According to DFT (r2SCAN), Th2RhAu (P2_1/m) has a V/N of 25 Å^3/atom.
According to r2SCAN+rVV10, KLiMgS2 (I-4m2) has a V/N of 22 Å^3/atom.
According to r2SCAN+D4, HgCN2 (P2_1/c) has a V/N of 15 Å^3/atom. Experiment gives HgCN2 (P21/c) a volume of 15.25 Å³/atom (diffraction).
At the hybrid DFT (HSE06) level, KLuZnSe3 (Cmcm) shows a V/N of 27 Å^3/atom.
According to DFT (r2SCAN), Lu3Al (Pm-3m) has a V/N of 25 Å^3/atom.
At the DFT (r2SCAN) level, Nb3TcCo2 (Fmm2) shows a V/N of 15 Å^3/atom.
According to r2SCAN+rVV10, ordered K0.5Li1.5Se (Pmn2_1) has a V/N of 21 Å^3/atom.
At the r2SCAN+rVV10 level, CsZnPS4 (P4/n) shows a V/N of 27 Å^3/atom.
According to DFT (r2SCAN), LiNbO3-type ZnTiO3 has a V/N of 10 Å^3/atom.
According to DFT (r2SCAN), KBCl4 (Pnma) has a V/N of 25 Å^3/atom.
At the r2SCAN+rVV10 level, TaSb (P-6m2) shows a V/N of 21 Å^3/atom.
According to DFT (r2SCAN), 6R-CaGe2 (R-3m) has a V/N of 23 Å^3/atom.
At the r2SCAN+rVV10 level, Cs2GeCl2F4 (I4/mmm) shows a V/N of 22 Å^3/atom.
At the DFT (r2SCAN) level, Nb3CS2 (R-3m) shows a V/N of 14 Å^3/atom.
According to r2SCAN+rVV10, AgBiHgI6 (P312) has a V/N of 37 Å^3/atom.
At the DFT (r2SCAN) level, ScMnB2 (Pnma) shows a V/N of 11 Å^3/atom.
At the DFT (r2SCAN) level, PbBi2Ta2O9 (Fmm2) shows a V/N of 14 Å^3/atom.
At the optB86b-vdW level, KPb2Se2Br (I4/mmm) shows a V/N of 31 Å^3/atom.
At the DFT (r2SCAN) level, CeThOs4B4 (F222) shows a V/N of 15 Å^3/atom.
At the DFT (r2SCAN) level, Nb3GaC2 (R3m) shows a V/N of 13 Å^3/atom.
At the DFT (r2SCAN) level, ThRhSi (I41md) shows a V/N of 21 Å^3/atom.
According to HSE06+D3, SrS2 (I4/mcm) has a V/N of 23 Å^3/atom.
According to DFT (r2SCAN), Cs3AgSi4 (Pmmn) has a V/N of 36 Å^3/atom.
According to DFT (r2SCAN), ordered Cs1.5K0.5LiGaF6 (P-4m2) has a V/N of 15 Å^3/atom.